Co$_3$Pt$_4$Cu (space group P4/mmm), (110)-oriented surface, thickness t = 7.6 Å by r2SCAN meta-GGA -> mean distance to the nearest neighbour 2.600 Å, distance between the film's outermost nuclei 5.742 Å, shortest distance between two atoms 2.583 Å
NbWS$_4$ (space group R3m), substitutional selenium on the sulfur site (SeS) (site 3 of 8), 1 of 24 replaced by r²SCAN-L -> density of states within about 0.4 eV of the Fermi level 0.368 states/eV per atom
hexagonal WO$_3$ (space group P6/mmm), substitutional silicon on the oxygen site (SiO) (site 1 of 2), x_Si = 11.1% by HSE06 hybrid DFT -> theoretical widest gap near the Fermi level 0.672 eV, theoretical gap between filled and empty levels 0.000 eV; vs observed: WO3 (P6/mmm): band gap 2.81 eV (nanostructure, UV-vis diffuse reflectance)
AgCuHgSiSe$_4$ (space group I-4), substitutional gold on the mercury site (AuHg), 1 of 4 replaced by r2SCAN meta-GGA -> lattice constant a 5.865 Å, lattice constant c 11.11 Å, mean distance from the doped site to its 4 nearest neighbours 2.622 Å, change in volume per atom -0.908 %
BaRuTeO$_6$ (space group P312) by DFT (PBEsol) -> magnetic moment 0.22 μB per atom
Ti$_4$NbMo$_3$C$_4$ (space group R3m), neutral hydrogen interstitial (H$_{i}$), 24-atom supercell, referenced to the pure elements by PET-OMAD-S (machine-learned potential) -> formation energy -0.86 eV
high-pressure clinoenstatite (MgSiO$_3$) (space group C2/c), substitutional iron on the silicon site (FeSi), x_Fe = 8.33% by r²SCAN+rVV10 (remark: doubtful: the cell isn't fully relaxed) -> net spin moment of the cell 4 μB, largest spin moment on one atom 3.039 μB
Rb$_2$KNbO$_4$ (space group I-42m), substitutional calcium on the potassium site (CaK), 1 of 4 replaced by DFT (PBEsol) -> substitution energy 0.06 eV
In2Ga3As3Sb2 (space group Cm), Sn substituting for As (site 1 of 3), 1 in 9 by DFT-LDA -> theoretical gap between filled and empty levels 0.000 eV
Sr$_2$AgSbO$_6$ (space group I4/m) by TM -> hole mass (harmonic mean over directions) 1.045 m_e
Mg$_9$In$_4$ (space group I4/m), substitutional gold on the magnesium site (AuMg) (site 3 of 3), 1 of 27 replaced by r²SCAN+SOC (remark: doubtful: it includes the strain energy of another functional's geometry) -> substitution energy -0.66 eV
Be$_2$Zn$_3$S$_3$Se$_2$ (space group R3m), neutral selenium vacancy (VSe) (next to 4 Zn), 70-site supercell by r²SCAN+rVV10 -> theoretical widest gap near the Fermi level 2.820 eV, theoretical gap between filled and empty levels 2.820 eV
ordered Cd$_{0.25}$Hg$_{0.25}$Zn$_{0.5}$S (space group Pm), substitutional gallium on the cadmium site (GaCd), 1 of 4 replaced by r2SCAN meta-GGA -> substitution energy 0.85 eV
Y$_2$ScNiCu$_2$Al$_3$ (space group Amm2), substitutional gold on the copper site (AuCu), 1 of 8 replaced by HSE06 hybrid DFT -> density of states within about 0.4 eV of the Fermi level 0.481 states/eV per atom
Zr4WZn3 (space group P4/mmm), (110) surface, 9.5 Å film by r²SCAN+SOC (remark: doubtful: it includes the strain energy of another functional's geometry) -> surface energy 1.92 J/m²
YPd$_3$Al$_2$ (space group P6$_3$/mmc), neutral carbon interstitial (C$_{i}$), 36-atom supercell, referenced to the pure elements by r2SCAN meta-GGA -> formation energy 1.73 eV
Fe$_2$GeO$_5$ (space group Cmcm), (001)-oriented surface, thickness t = 9.4 Å by HSE12 -> largest spin moment on one atom 4.158 μB
YBiSb$_4$O$_8$BrCl (space group I4mm) by HSE06 hybrid DFT -> theoretical band gap 1.48 eV
SrAuBi (space group P-6m2), (11-20)-oriented surface, thickness t = 14.3 Å by r2SCAN meta-GGA -> theoretical band gap 0.00 eV
double perovskite Sr$_2$FeReO$_6$ (space group I4/m), substitutional barium on the strontium site (BaSr), 1 of 6 replaced by r2SCAN meta-GGA (remark: doubtful) -> lattice constant a 5.582 Å, lattice constant c 7.933 Å, mean distance from the doped site to its 12 nearest neighbours 2.826 Å, change in volume per atom 1.243 %
cubic RbCdF3 (space group Pm-3m), Ag substituting for Cd, 1 in 7 by WC (remark: doubtful: it includes the strain energy of another functional's geometry) -> substitution energy 3.42 eV
VPd$_4$Cu$_3$ (space group Pmma), substitutional chromium on the vanadium site (Cr$_{V}$), 1 of 4 replaced by SevenNet-l3i5 (machine-learned potential) -> substitution energy 0.43 eV
Mn3Ga2Al (space group Cmmm), (010) surface, 11.4 Å film by DFT-LDA -> work function 4.43 eV
ZrScPd$_{16}$ (space group C2/m) by r2SCAN meta-GGA -> density 11.06 g/cm³, mean distance to the nearest neighbour 2.783 Å, lattice constant a 9.251 Å, lattice constant b 8.370 Å, lattice constant c 7.880 Å, β of the conventional cell 115.2 °